DFT results

At the DFT-PBEsol level, orthorhombic PbSiCSn in #31 shows a cell volume per atom of 19.9 A^3/atom.

At the DFT-PBEsol level, trigonal Mg3S2Se in #156 shows a minimum optical phonon frequency ω_min at the Γ point (imaginary modes negative) of 53.48 1/cm, a mean electronic dielectric constant ε_∞ of 4.338, an isotropically averaged refractive index n(λ → ∞) of 2.083 and a double refraction (n_e − n_o) of -0.005.

According to MACE-MPA-0 (machine-learned potential), fluorite-type SiO2 in Fm-3m has an energy difference ΔE with respect to the Pna21 phase of 1160 meV per atom.

At the DFT-PBE level, TiWNi2Si4 in P2/m (at 4 GPa) shows a longest Ni–neighbour distance in the first coordination sphere of 2.456 Å and a (V − V_0)/V_0 of -2.465 %.

At the PBE+D3(BJ) level, rhombohedral TiSTe in #160 (under 2 GPa) shows a cell volume per atom of 20.8 A^3/atom.

At the PET-OMat-S (machine-learned potential) level, rhombohedral GaInPAs in #160 (+1% (0001) biaxial strain) (remark: without LO-TO splitting) shows an ω_max(Γ) of 300 1/cm.

According to DFT-PBE, paraelectric NbLiO3 in #167 has a cell volume per atom of 10.9 A^3/atom. When NbLiO3 (R-3c) is measured, the volume is 10.29 Å³/atom (diffraction).

At the DFT (LDA) level, a 2D form of Ga2SeS shows a minimum optical phonon frequency ω_min at the Γ point (imaginary modes negative) of 61.57 1/cm.